Computed values

1. Co2AuSn (P4/mmm): PBEsol cell volume per atom 14.0 Å³/atom
2. Pb3SnSe4 (I4/mmm): LAK cell volume per atom 30.9 Å³/atom
3. C₃BrN (#11), at 8 gigapascals: PBEsol+D3 theoretical electronic band gap 1.80 eV
4. C₁₀H₄N₄S₄ (#14): r2SCAN+D3(BJ) unit cell dimension a 5.820 Å, b lattice parameter 5.766 Å, lattice constant c 17.19 Å, mass density 1.814 g/cm³, mean NN distance 1.306 Å, ∠(a, c) of the conventional cell 101.8 deg; vs measured: a = 5.814, b = 5.81, c = 17.366 Å (single crystal, 291 K, single-crystal X-ray diffraction, on the paper's own axes)
5. Y₂Sn (#129): PET-MAD-S 1.6 (machine-learned potential) cell volume per atom 29.3 Å³/atom
6. SrCd₅Se₆ (#12): PET-OMat-S (machine-learned potential) G_Hill 24.60 GPa, E_Hill 62.41 GPa, Poisson's ratio ν_H in the Hill approximation 0.269, longitudinal sound speed in the polycrystalline material 3.542 km/s, polycrystalline transverse sound velocity 1.992 km/s, Debye temperature from elastic constants 225.4 K
7. NiZn₂Cu₄ (#160), using the NiAg₂Cu₄ cell parameters: PBEsol mean NN distance 2.552 Å, average Zn-site bond length (12 nearest neighbors) 2.699 Å
8. Ge₃STe₂ (#8): PBEsol Debye temperature from elastic constants 258.3 K, harmonic mean of the directional hole effective masses 0.080 mₑ